Comparing methods with experiment: formation energy

### L12 LaTl3 (Pm-3m)
| source | value | notes |
|---|---|---|
| DFT (PBEsol) | -0.403 eV/atom | calculated |
| DFT-LDA | -0.446 eV/atom | calculated |
| DFT (PBE) | -0.344 eV/atom | calculated |
| PET-OMAD-S (machine-learned potential) | -0.338 eV/atom | calculated |
| DFT (r2SCAN) | -0.429 eV/atom | calculated |
| PET-OMat-S (machine-learned potential) | -0.382 eV/atom | calculated |
| WC | -0.418 eV/atom | calculated |
| SevenNet-0 (machine-learned potential) | -0.366 eV/atom | calculated |
| measured | -181 kJ/mol, or -0.468 eV/atom | formation enthalpy, AuCu3 type, 298 K, calorimetry |

### spinel MgCr2O4
| source | value | notes |
|---|---|---|
| DFT (PBEsol) | -2.243 eV/atom | calculated |
| DFT (PBE) | -2.22 eV/atom | calculated |
| DFT (r2SCAN) | -2.637 eV/atom | calculated |
| SCAN | -2.725 eV/atom | calculated |
| revPBE | -2.098 eV/atom | calculated |
| DFT-LDA | -2.428 eV/atom | calculated |
| hybrid DFT (HSE06) | -2.552 eV/atom | calculated |
| BEEF-vdW, with its ensemble's spread | -2.288 eV/atom | calculated |
| measured | -426.3 kcal/mol, or -2.641 eV/atom | formation enthalpy, 298 K |
| measured | -1778 kJ/mol, or -2.6322 eV/atom | formation enthalpy, 298 K |

### RbAuCl4 (C2/c)
| source | value | notes |
|---|---|---|
| PBE0 | -1.021 eV/atom | calculated |
| r²SCAN, corrected for spin-orbit coupling | -1.152 eV/atom | calculated |
| DFT (PBEsol) | -0.989 eV/atom | calculated |
| BLYP | -1.008 eV/atom | calculated |
| r²SCAN+D4 | -1.173 eV/atom | calculated |
| DFT (r2SCAN) | -1.132 eV/atom | calculated |
| DFT (PBE) | -0.992 eV/atom | calculated |
| RPBE | -0.966 eV/atom | calculated |
| measured | -614 kJ/mol, or -1.06 eV/atom | formation enthalpy, isoperibol solution calorimetry |

### B1 MgSe
| source | value | notes |
|---|---|---|
| vdW-DF3-opt1 | -1.315 eV/atom | calculated |
| DFT-LDA | -1.298 eV/atom | calculated |
| hybrid DFT (HSE06) | -1.402 eV/atom | calculated |
| vdW-DF-cx | -1.379 eV/atom | calculated |
| MACE-MPA-0+D3(BJ) (machine-learned potential) | -1.331 eV/atom | calculated |
| DFT (PBE) | -1.241 eV/atom | calculated |
| DFT (r2SCAN) | -1.462 eV/atom | calculated |
| DFT (PBEsol) | -1.265 eV/atom | calculated |
| measured | -272 kJ/mol, or -1.41 eV/atom | formation enthalpy, NaCl type (B1), 298 K |

### monticellite (CaMgSiO4) (Pnma)
| source | value | notes |
|---|---|---|
| DFT (PBEsol) | -3.031 eV/atom | calculated |
| r²SCAN+D3 | -3.262 eV/atom | calculated |
| revPBE+D3 | -2.978 eV/atom | calculated |
| hybrid DFT (HSE06) | -3.07 eV/atom | calculated |
| HSEsol | -3.151 eV/atom | calculated |
| DFT-LDA | -3.304 eV/atom | calculated |
| MS2 | -3.035 eV/atom | calculated |
| BEEF-vdW | -3.011 eV/atom | calculated |
| measured | -2251.3 kJ/mol, or -3.3333 eV/atom | formation enthalpy, monticellite, 298 K |
| measured | -2251 kJ/mol, or -3.3329 eV/atom | formation enthalpy, monticellite, 298 K |

### YNi3Al9 (R32)
| source | value | notes |
|---|---|---|
| DFT (r2SCAN) | -0.553 eV/atom | calculated |
| measured | -611 kJ/mol, or -0.4871 eV/atom | formation enthalpy, high-temperature direct synthesis calorimetry |

### fluorite-type PtAl2 (Fm-3m)
| source | value | notes |
|---|---|---|
| TPSS | -0.787 eV/atom | calculated |
| DFT-LDA | -0.907 eV/atom | calculated |
| OFR2 | -0.916 eV/atom | calculated |
| DFT (PBEsol) | -0.869 eV/atom | calculated |
| RPA@r²SCAN | -0.902 eV/atom | calculated |
| hybrid DFT (HSE06) | -1.014 eV/atom | calculated |
| DFT (r2SCAN) | -0.971 eV/atom | calculated |
| DFT (PBE) | -0.88 eV/atom | calculated |
| measured | -252 kJ/mol, or -0.8706 eV/atom | formation enthalpy, quoted from the de Boer and Pretorius compilations |

### β-Nb2N (P-31m)
| source | value | notes |
|---|---|---|
| DFT (PBE) | -0.99 eV/atom | calculated |
| DFT-LDA | -1.239 eV/atom | calculated |
| DFT (r2SCAN) | -1.053 eV/atom | calculated |
| PET-OMat-S (machine-learned potential) | -0.884 eV/atom | calculated |
| PET-OMAD-S (machine-learned potential) | -1.069 eV/atom | calculated |
| hybrid DFT (HSE06) | -1.061 eV/atom | calculated |
| DFT (PBEsol) | -1.074 eV/atom | calculated |
| the RPA on formation and cohesion (on PBEsol's orbitals) | -0.97 eV/atom | calculated |
| measured | -255.6 kJ/mol, or -0.8832 eV/atom | formation enthalpy, 298.15 K, combustion bomb calorimetry |